DFT results

DFT-PBEsol run on zircon-type LuVO4 (I41/amd) finished: shear modulus (Hill average) = 54.86 GPa, Young's modulus (Hill average) = 146.4 GPa, elastic constant C11 = 268.5 GPa, elastic constant C12 = 56.18 GPa, elastic constant C13 = 92.97 GPa
DFT-PBEsol run on rutile RuO2 finished: density = 7.160 g/cm³, mean distance to the nearest neighbour = 1.934 Å, lattice constant a = 4.466 Å, lattice constant c = 3.094 Å, mean distance from the Ru site to its 6 nearest neighbours = 1.960 Å; vs observed: density = 6.97 g/cm³ (rutile), a = 4.5, c = 3.107 Å
DFT-r2SCAN run on Mo (No. 229), +2% strain applied along the [111] axis finished: density of states within about 0.2 eV of the Fermi level = 0.566 states/eV per atom, mean Fermi velocity = 8.400 10⁵ m/s, Drude plasma energy (mean over directions) = 8.591 eV, Drude plasma energy (in the basal plane) = 8.575 eV, Drude plasma energy (along c) = 8.623 eV, resistivity times mean free path, ρλ (mean over directions) = 6.301 10⁻¹⁶ Ω m²; vs observed: Mo (Im-3m): product of resistivity and mean free path = 6.2 10⁻¹⁶ Ω m² (film, 295 K, by Fuchs' model, Fuchs-Sondheimer fit of resistivity against thickness); unstrained Mo (Im-3m): plasma energy = 7.46 eV (Drude fit by eye to infrared optical constants), plasma energy = 7.5 eV, plasma energy = 7.2 eV (295 K, Drude fit)
DFT-PBEsol run on Sr2ZnP2 (No. 139) finished: lowest optical phonon at the zone centre (negative if imaginary) = 50.13 cm⁻¹
GW (G0W0 from PBEsol) run on rock-salt SrO (Fm-3m) finished: calculated band gap = 4.89 eV; vs observed: band gap = 5.8 eV
DFT-PBEsol run on ScGaN2 (No. 156), (0001) biaxial strain, ε = -1% finished: bulk modulus = 165 GPa
DFT-PBEsol run on lime (CaO) finished: Poisson's ratio (Hill average) = 0.219, longitudinal speed of sound in a polycrystal = 8.069 km/s, transverse speed of sound in a polycrystal = 4.840 km/s, elastic Debye temperature = 667.6 K; vs observed: Poisson's ratio = 0.212 (rock salt, 298 K, Hill average of single-crystal constants, ultrasonic pulse), longitudinal speed of sound = 8.118 km/s (rock salt, 298 K, Hill average of single-crystal constants, ultrasonic pulse), transverse speed of sound = 4.812 km/s (lime, polycrystal, 298 K, 98% dense, ultrasonic interferometry), Debye temperature = 674.9 K (rock salt, 298 K, from elastic constants, Hill average, pulse ultrasonics)
DFT (LDA) run on GaAlSb2 (No. 115), (001) biaxial strain, ε = +0.75% finished: volume = 28.3 Å³ per atom
PBE+D3(BJ) run on 3R-CaSi2 (No. 166) finished: volume = 21.7 Å³ per atom; vs observed: CaSi2 (P-3m1): volume = 22.25 Å³/atom (diffraction)
DFT-PBEsol run on LuNi2B2C (No. 139) finished: density = 8.782 g/cm³, mean distance to the nearest neighbour = 1.834 Å, lattice constant a = 3.431 Å, lattice constant c = 10.47 Å, mean distance from the Lu site to its 4 nearest neighbours = 2.426 Å; vs observed: a = 3.462 Å (298 K)
PET-OMAD-S (machine-learned potential) run on CaC2-I finished: volume = 15.4 Å³ per atom; vs observed: CaC2 (P-1): volume = 16.32 Å³/atom (diffraction)
DFT-PBEsol run on CaF2-type NiSi2, -1.5% strain applied along the [001] axis finished: density of states within about 0.2 eV of the Fermi level = 0.294 states/eV per atom, mean Fermi velocity = 6.545 10⁵ m/s, Drude plasma energy (mean over directions) = 5.499 eV, Drude plasma energy (in the basal plane) = 5.571 eV, Drude plasma energy (along c) = 5.354 eV, resistivity times mean free path, ρλ (mean over directions) = 13.01 10⁻¹⁶ Ω m²; vs observed: unstrained NiSi2 (Fm-3m): plasma energy = 4.6 eV (Drude fit to optical constants); unstrained NiSi2 (Fm-3m): plasma energy = 4.6 eV
MS2 run on LiMgAs (F-43m), at 20 GPa finished: volume = 15.3 Å³ per atom
DFT-PBEsol run on ferroelectric NaNO2, (010) biaxial strain, ε = -1% finished: calculated smallest direct gap = 2.561 eV; vs observed: unstrained NaNO2 (Imm2): optical gap = 3.14 eV (293.15 K, optical absorption edge)
DFT-PBEsol run on NiCuAl2 (No. 123) (remark: without LO-TO splitting) finished: highest zone-center phonon = 356 cm⁻¹
GFN1-xTB (tight binding) run on zinc-blende BP, -1.2% strain applied along the [111] axis finished: energy relative to the unstrained cell = 1.958 meV/atom, uniaxial stress, positive in tension = -4.412 GPa